1. Y3HfN4 (space group #65): DFT-r2SCAN unit cell dimension a 6.785 Å, lattice parameter b 9.558 Å, unit-cell parameter c 3.370 Å, crystallographic density D_x 7.617 g/cm³, average nearest-neighbor distance 2.341 Å
2. Ti6MoFe (space group I4/mmm): DFT-r2SCAN unit cell dimension a 4.357 Å, unit-cell parameter c 13.33 Å, crystallographic density D_x 5.762 g/cm³, average nearest-neighbor distance 2.683 Å, shortest Mo–neighbor distance in the first coordination shell 2.621 Å, longest Mo bond length in the first coordination shell 2.621 Å
3. AlPb2TaO6 (space group I4/m), at 6 GPa: DFT-HSE06 unit cell dimension a 5.488 Å, unit-cell parameter c 7.762 Å, crystallographic density D_x 10.21 g/cm³, average nearest-neighbor distance 2.080 Å, average Al-site bond length (6 nearest neighbors) 1.906 Å
4. PdPtCu2O4 (space group #10), -3% axial strain in the [001] direction: DFT-r2SCAN (remark: doubtful: two programs disagree under PBEsol) unit cell dimension a 5.264 Å, lattice parameter b 2.859 Å
5. ordered PbS0.75Te0.25 (space group #65): DFT-r2SCAN unit cell dimension a 8.650 Å, lattice parameter b 12.25 Å, unit-cell parameter c 4.331 Å, crystallographic density D_x 7.617 g/cm³, average nearest-neighbor distance 3.011 Å
6. W3Mo2 (space group Fmmm), -1.5% uniaxial strain along [001]: DFT-r2SCAN unit cell dimension a 3.176 Å, lattice parameter b 4.515 Å, unit-cell parameter c 22.00 Å, crystallographic density D_x 15.65 g/cm³, average nearest-neighbor distance 2.712 Å, shortest W–neighbor distance in the first coordination shell 2.710 Å
7. In2AlN3 (space group #156): DFT-r2SCAN unit cell dimension a 3.390 Å, unit-cell parameter c 16.69 Å, crystallographic density D_x 5.970 g/cm³, average nearest-neighbor distance 2.017 Å, shortest N–neighbor distance in the first coordination shell 1.861 Å, longest N bond length in the first coordination shell 2.190 Å
8. CsAgAu2Se2 (space group #12), C2/m ordering, 67% unlike pairs: DFT-r2SCAN unit cell dimension a 10.18 Å, lattice parameter b 6.515 Å, unit-cell parameter c 5.861 Å, crystallographic density D_x 6.800 g/cm³, average nearest-neighbor distance 2.668 Å
9. Fe6Co2Pt3Ni (space group #38), biaxially strained by +1.5% in the (100) plane: DFT-PBEsol unit cell dimension a 3.477 Å, lattice parameter b 5.325 Å, unit-cell parameter c 15.89 Å, crystallographic density D_x 12.38 g/cm³, average nearest-neighbor distance 2.499 Å, shortest Fe–neighbor distance in the first coordination shell 2.421 Å
10. 3R-niobium disulfide (space group #160), P = 1 GPa: r2SCAN+D3(BJ) unit cell dimension a 3.319 Å, unit-cell parameter c 17.86 Å, crystallographic density D_x 4.591 g/cm³, average nearest-neighbor distance 2.465 Å, shortest Nb–neighbor distance in the first coordination shell 2.463 Å, longest Nb bond length in the first coordination shell 2.468 Å [experimental value: NbS2 (3R, R3m) at ambient pressure: a = 3.33, c = 17.81 Å; NbS2 (rhombohedral, R3m) at ambient pressure: density = 4.4 g/cm³ (298 K)]
11. potassium peroxide (KO) (space group #64): DFT-HSE06 unit cell dimension a 6.745 Å, lattice parameter b 7.001 Å, unit-cell parameter c 6.508 Å, crystallographic density D_x 2.381 g/cm³, average nearest-neighbor distance 2.088 Å, shortest O–neighbor distance in the first coordination shell 1.492 Å [experimental value: a = 6.736, b = 7.001, c = 6.479 Å (diffraction, on the paper's own axes), density = 2.4 g/cm³]
12. Hf4MoSi3 (space group #140): DFT-r2SCAN unit cell dimension a 10.29 Å, unit-cell parameter c 5.187 Å, crystallographic density D_x 10.81 g/cm³, average nearest-neighbor distance 2.660 Å, shortest Hf–neighbor distance in the first coordination shell 2.721 Å, longest Hf bond length in the first coordination shell 3.383 Å
13. Y3CuSe6 (space group P-1), +3% uniaxial strain along [001]: DFT-r2SCAN unit cell dimension a 4.252 Å, lattice parameter b 6.886 Å, unit-cell parameter c 9.025 Å, crystallographic density D_x 5.224 g/cm³, average nearest-neighbor distance 2.625 Å, shortest Y–neighbor distance in the first coordination shell 2.829 Å
14. 4H-zinc sulphide: DFT-PBEsol unit cell dimension a 3.787 Å, unit-cell parameter c 12.40 Å, crystallographic density D_x 4.204 g/cm³, average nearest-neighbor distance 2.320 Å, shortest Zn–neighbor distance in the first coordination shell 2.319 Å, longest Zn bond length in the first coordination shell 2.325 Å [experimental value: a = 3.814, c = 12.46 Å (4H); ZnS (hexagonal, P63mc): density = 4.089 g/cm³ (single crystal, 298 K)]
15. B11 TiAu, biaxially strained by +2% in the (001) plane: DFT-r2SCAN unit cell dimension a 3.394 Å, unit-cell parameter c 5.957 Å, crystallographic density D_x 11.85 g/cm³, average nearest-neighbor distance 2.743 Å, shortest Ti–neighbor distance in the first coordination shell 2.743 Å, longest Ti bond length in the first coordination shell 3.394 Å [experimental value: unstrained TiAu (P4/nmm): a = 3.335, c = 6.028 Å]
16. beta-InSe (space group P63/mmc), at 0.5 GPa: HSE06+D3 unit cell dimension a 4.010 Å, unit-cell parameter c 16.95 Å, crystallographic density D_x 5.452 g/cm³, average nearest-neighbor distance 2.633 Å, shortest Se–neighbor distance in the first coordination shell 2.633 Å, longest Se bond length in the first coordination shell 2.633 Å [experimental value: InSe (hexagonal, P63/mmc) at ambient pressure: density = 5.55 g/cm³; InSe (β, P63/mmc) at ambient pressure: a = 4, c = 16.62 Å (exfoliated flakes, X-ray diffraction)]